First-principles data

rhombohedral TiZrVSe<sub>6</sub> in R3, no. 146 | rVV10 | volume 23.1 Å³ per atom
rhombohedral ordered NaMg<sub>0.5</sub>Hg<sub>0.5</sub>F<sub>3</sub> in R3, no. 146, uniaxially strained by +0.5% along [1-100] | GGA-PBEsol | volume 13.4 Å³ per atom
zinc-blende magnesium telluride | DFT-LDA | volume 32.2 Å³ per atom [lab value: MgTe (P63mc): volume 32.42 Å³/atom (diffraction)]
tetragonal MgZr<sub>3</sub>N<sub>4</sub> in I4/mmm, no. 139 | GGA-PBEsol | volume 11.5 Å³ per atom
monoclinic Ag<sub>6</sub>In in C2/m, no. 12 | r2SCAN meta-GGA | volume 17.9 Å³ per atom
tetragonal MgZrZn in P4/nmm, no. 129 | HISS | volume 19.8 Å³ per atom
monoclinic Ba<sub>3</sub>In<sub>2</sub>As<sub>4</sub> in C2/c, no. 15 | r2SCAN meta-GGA | volume 32.7 Å³ per atom
orthorhombic ordered AlP<sub>0.5</sub>As<sub>0.25</sub>Sb<sub>0.25</sub> in Pmm2, no. 25, at 2 GPa | GFN1-xTB (tight binding) | volume 21.6 Å³ per atom
Cd2Hg4TeS3Se2 in P1 | Stillinger-Weber (force field) | volume 27.3 Å³ per atom
tetragonal VTiRh<sub>6</sub> in P4/mmm, no. 123 | PET-MAD-S 1.6 (machine-learned potential) | volume 13.7 Å³ per atom
B2 PtAl in Pm-3m, no. 221 | GGA-PBEsol | volume 14.3 Å³ per atom
rhombohedral FeNi<sub>5</sub>Te<sub>6</sub> in R-3, no. 148 | r2SCAN meta-GGA (remark: doubtful) | volume 19.1 Å³ per atom
orthorhombic BaMg<sub>2</sub>SeS<sub>2</sub> in Immm, no. 71 | GGA-PBEsol | volume 23.5 Å³ per atom
tetragonal CuAlSe<sub>2</sub> (copper aluminum diselenide) in P4<sub>2</sub>/m, no. 84, biaxial ε<sub>∥</sub> = +2.25%, (001) plane | r2SCANh | volume 27.5 Å³ per atom [lab value: unstrained CuAlSe2 (I-42d): volume 21.54 Å³/atom (diffraction)]
TiTa2Pt in Ama2 | GGA-PBEsol | volume 16.4 Å³ per atom
Hf3ZrCN3 in Pm-3m, +1.6% biaxial strain in the (110) plane | r2SCAN meta-GGA | volume 12.2 Å³ per atom
tetragonal Si<sub>2</sub>CGe in P-4m2, no. 115 | DFT-LDA | volume 14.6 Å³ per atom
monoclinic Li<sub>3</sub>TaO<sub>4</sub> (lithium orthotantalate) in C2/m, no. 12 | BLYP | volume 10.0 Å³ per atom [lab value: Li3TaO4 (C2/c): volume 9.43 Å³/atom (293 K, diffraction)]
orthorhombic Nb<sub>3</sub>CuAu<sub>2</sub>Zn<sub>6</sub> in Cmmm, no. 65 | HSE06 hybrid DFT | volume 15.5 Å³ per atom
hexagonal KGaO<sub>2</sub> (potassium metagallate) in P6<sub>3</sub>/mmc, no. 194 | r2SCAN meta-GGA | volume 12.0 Å³ per atom [lab value: KGaO2 (Pbca): volume 15.07 Å³/atom (diffraction)]
orthorhombic ordered Hg<sub>0.5</sub>Mg<sub>0.5</sub>Se in Pmc2<sub>1</sub>, no. 26, biaxial ε<sub>∥</sub> = +2.4%, (001) plane | HSE06 hybrid DFT | volume 28.7 Å³ per atom
tetragonal NaPtPS<sub>4</sub> in I4/mcm, no. 140 | r2SCAN+D3(BJ)-ATM | volume 22.9 Å³ per atom
MgCu2SnSe3Te in Cm | HSE06 hybrid DFT | volume 25.7 Å³ per atom
tetragonal FrGaO<sub>2</sub> in I-42d, no. 122 | AM05 | volume 18.4 Å³ per atom
Ga3BNAs3 in Amm2 | GGA-PBEsol | volume 17.2 Å³ per atom
Y4RuCu3 in P4/mmm | r2SCAN-L | volume 20.6 Å³ per atom
indium vanadate-V, biaxial ε<sub>∥</sub> = -1.5%, (001) plane | r2SCAN meta-GGA | volume 10.8 Å³ per atom [lab value: unstrained InVO4 (Cmcm): volume 13.53 Å³/atom (diffraction)]
tetragonal Ga<sub>2</sub>GeTe in I-42d, no. 122, biaxial ε<sub>∥</sub> = +2%, (001) plane | HSE06 hybrid DFT | volume 27.4 Å³ per atom
Hf3Ti3In2 in C222 | HISS | volume 20.0 Å³ per atom
Cu4Ag in C2/m | EAM (force field) | volume 13.4 Å³ per atom
tetragonal TiNb<sub>3</sub> in P4/mmm, no. 123 | GGA-PBEsol | volume 17.1 Å³ per atom
Ba2PdO3 in Immm | PET-MAD-S 1.6 (machine-learned potential) | volume 17.5 Å³ per atom [lab value: volume 17.39 Å³/atom (diffraction)]